DFT results

Within PET-OMat-S (machine-learned potential), Ti3ZnAl2 [P4/mmm] is found to have a ΔHf of -0.3 eV atom⁻¹.

Within r2SCAN meta-GGA, Zr₆AlGaP (zirconium aluminum gallium phosphide) [P6̄, hexagonal] is found to have a ΔHf of -0.7 eV atom⁻¹.

ZrGe₂O₆ [P3̄1m, trigonal] was studied in HSE06 hybrid DFT, where its ΔHf equals -2.3 eV atom⁻¹.

Within PET-MAD-S 1.6+D3(BJ) (machine-learned potential), FrK₂H₃ (francium potassium hydride) [P3̄m1, trigonal] is found to have a ΔHf of -0.2 eV atom⁻¹.

When FeSi (P213) is measured, the formation enthalpy is -76.9 kJ/mol (298 K). FeSi (iron silicide) [Pm3̄m, cubic] was studied in MACE-MPA-0 (machine-learned potential), where its ΔHf equals -0.5 eV atom⁻¹.

intermetallic SrYZn₂Ga₂ [P3̄m1, trigonal] was studied in r2SCAN meta-GGA, where its ΔHf equals -0.6 eV atom⁻¹.

GaAlCl₄ (gallium aluminum chloride) [P2₁/c, monoclinic] was studied in HSE06 hybrid DFT (remark: doubtful: it includes the strain energy of another functional's geometry), where its ΔHf equals -1.4 eV atom⁻¹.

Within MACE-MPA-0 (machine-learned potential), intermetallic Fe₂Al₃ [I4/mmm, tetragonal] is found to have a ΔHf of -0.3 eV atom⁻¹.

Within PET-MAD-S 1.6 (machine-learned potential), intermetallic Hf₂ZrPt₃Al₃ [Amm2, orthorhombic] (remark: doubtful: it relaxed to a cell whose proportions differ from the given one's by over 8%) is found to have a ΔHf of -1.1 eV atom⁻¹.

A sheet of NpSeO5 [P21/m] (1 layer) was studied in r2SCAN+D3(BJ), where its ΔHf equals -2.0 eV atom⁻¹.

Experimentally, Cs2TaCl6 (Fm-3m) has a formation enthalpy of -1711 kJ/mol (single crystal, 298 K). Cs₂TaCl₆ (cesium tantalum chloride) [P3̄m1, trigonal] was studied in DFT-LDA, where its ΔHf equals -1.9 eV atom⁻¹.

CaNiRuGe₂ (calcium nickel ruthenium germanide) [I4̄m2, tetragonal] was studied in HSE06 hybrid DFT (remark: doubtful: it includes the strain energy of another functional's geometry), where its ΔHf equals -0.6 eV atom⁻¹.

Ta₂CoIrGe₂ (tantalum cobalt iridium germanide) [Pmc2₁, orthorhombic] was studied in BLYP (remark: doubtful: it includes the strain energy of another functional's geometry), where its ΔHf equals -0.2 eV atom⁻¹.

Within HSE06 hybrid DFT, Ru₈SiGe₇ [R3, rhombohedral] is found to have a ΔHf of -0.5 eV atom⁻¹.

L10 VPt was studied in r2SCAN meta-GGA, where its ΔHf equals -0.6 eV atom⁻¹.

Experiment gives Ti5Si4 (P41212) a formation enthalpy of -707 kJ/mol (direct reaction calorimetry). Ti₅Si₄ (titanium silicide) [P4₁2₁2, tetragonal] was studied in r2SCAN+D3(BJ)-ATM+SOC (remark: doubtful: it includes the strain energy of another functional's geometry), where its ΔHf equals -0.9 eV atom⁻¹.